Computed values

Calculations on Sc2BaS4 in No. 63 with r2SCAN+rVV10 yield a crystal density of 3.74 g/cc, an energy above the convex hull of competing phases of 36 meV atom⁻¹ and an energy of cohesion of 5.59 eV atom⁻¹.
With r2SCAN+rVV10, we obtain for CuKO in No. 139 a cell volume per atom of 19 Å³/atom. In the lab, it shows a volume of 19.82 Å³/atom (diffraction).
With DFT (r2SCAN), we obtain for ZnBe2N2 in R3m a crystal density of 4.53 g/cc and an energy of cohesion of 4.50 eV atom⁻¹.
With DFT (r2SCAN), we obtain for CrH3 in No. 167 an E_f of 0.1 eV atom⁻¹.
Calculations on PdRb2BrF3 in No. 38 with hybrid DFT (HSE06) yield a calculated direct band gap of 2.98 eV.
Calculations on ZrNI in No. 11 with DFT (LDA) yield a calculated direct band gap of 1.56 eV.
With DFT (r2SCAN), we obtain for TaSeBr in No. 12 a net magnetic moment μ of 0.0 μB/atom.
With PBE force theorem, mean field, we obtain for BaFe2O2S2 in Pmna (transition: Néel) a mean-field Néel temperature from the magnetic force theorem of 2300 K.
Calculations on Na2GaBO4 in I-4 with DFT (r2SCAN) yield a crystal density of 3.74 g/cc, an energy above the convex hull of competing phases of 48 meV atom⁻¹ and an energy of cohesion of 5.02 eV atom⁻¹.
With r2SCAN+rVV10, we obtain for MgSO3·5H2O in No. 1 an E_f of -1.3 eV atom⁻¹.
With HSE06 with spin-orbit coupling, we obtain for SrLi2As2 in No. 139 an E_g,dir − E_g (HSE06+SOC) of 0.67 eV and a decrease in the HSE06 bandgap on including SOC of 0.00 eV.
Calculations on Ag(NH3)Br in P21/m with hybrid DFT (HSE06) yield a calculated E_g of 3.6 eV.
With r2SCAN+rVV10, we obtain for Co3Li3Te2O12 in No. 2 a calculated E_g of 0.1 eV.
With a constant relaxation time in r2SCAN with spin-orbit coupling, we obtain for La3Au3Sb4 in I-43d (temperature: 300, doping: 20) a Seebeck coefficient at room temperature and an electron concentration of 10²⁰ cm⁻³ in the constant relaxation time approximation of -122 μV K⁻¹ and a p-type Seebeck coefficient S (CRTA, p = 10²⁰ cm⁻³, T = 300 K) of 212 μV K⁻¹.
With DFT (r2SCAN), we obtain for SnGaPd2 in No. 31 an E_f of -0.5 eV atom⁻¹.
Calculations on SrCo2ThO6 in P1 with r2SCANh yield a calculated direct band gap of 1.75 eV and a crystal density of 7.85 g/cc.
Calculations on gamma′-Fe4C with DFT (r2SCAN) yield an E_f of 0.2 eV atom⁻¹.
Calculations on cubic Na3SbSe4 in I-43m with DFT-PBE yield a crystal density of 3.88 g/cc, an energy above the convex hull of competing phases of 15 meV atom⁻¹ and an energy of cohesion of 2.78 eV atom⁻¹.
Calculations on BiTeBr in No. 156 with optB86b-vdW yield a net magnetic moment μ of 0.0 μB/atom.
Calculations on CoLu6I12 in No. 148 with r2SCAN+U+rVV10 yield an E_f of -1.2 eV atom⁻¹.
With hybrid DFT (HSE06), we obtain for TlRbTe2 in No. 119 a calculated E_g of 0.6 eV.
Calculations on ZrU4N5 in No. 87 with DFT (r2SCAN) yield a cell volume per atom of 14 Å³/atom.
Calculations on Li14N5 in No. 166 with DFT (r2SCAN) yield a crystal density of 1.69 g/cc, an energy above the convex hull of competing phases of 51 meV atom⁻¹, an energy of cohesion of 2.81 eV atom⁻¹ and a density of states at the Fermi level of 0.19 per eV per atom.
With r2SCAN+rVV10, we obtain for RuPSe in No. 14 an E_f of -0.7 eV atom⁻¹.
Calculations on NbCuS3 in No. 12 with r2SCAN+rVV10 yield an E_f of -0.9 eV atom⁻¹.
Calculations on PdPtS2 in Pmmm with hybrid DFT (HSE06) yield an E_f of -0.6 eV atom⁻¹.
Calculations on Pb7NaCs3O16 in No. 63 with r2SCAN+rVV10 yield a net magnetic moment μ of 0.0 μB/atom.
Calculations on Tl3PS6 in P1 with DFT (r2SCAN) yield a net magnetic moment μ of 0.0 μB/atom.
Calculations on glaserite-type V2LuRb3O8 with r2SCAN+rVV10 yield a crystal density of 4.68 g/cc, an energy above the convex hull of competing phases of -36 meV atom⁻¹ and an energy of cohesion of 5.67 eV atom⁻¹.
With r2SCAN+rVV10, we obtain for CuAu-ordered AlGaAs2 a crystal density of 4.53 g/cc, an energy above the convex hull of competing phases of 4 meV atom⁻¹ and an energy of cohesion of 3.74 eV atom⁻¹.
Calculations on Au2Ho3 in No. 127 with DFT (r2SCAN) yield a cell volume per atom of 24 Å³/atom.
Calculations on MnCuTlS2 in No. 66 (double counting: following, kelvin: 600) with PBEsol+DMFT at 600 K yield a proportion of states on the magnetic ions at the poorer edge of the DMFT band gap, defined as 0 if the gap is absent or set by a broad band of 4 %.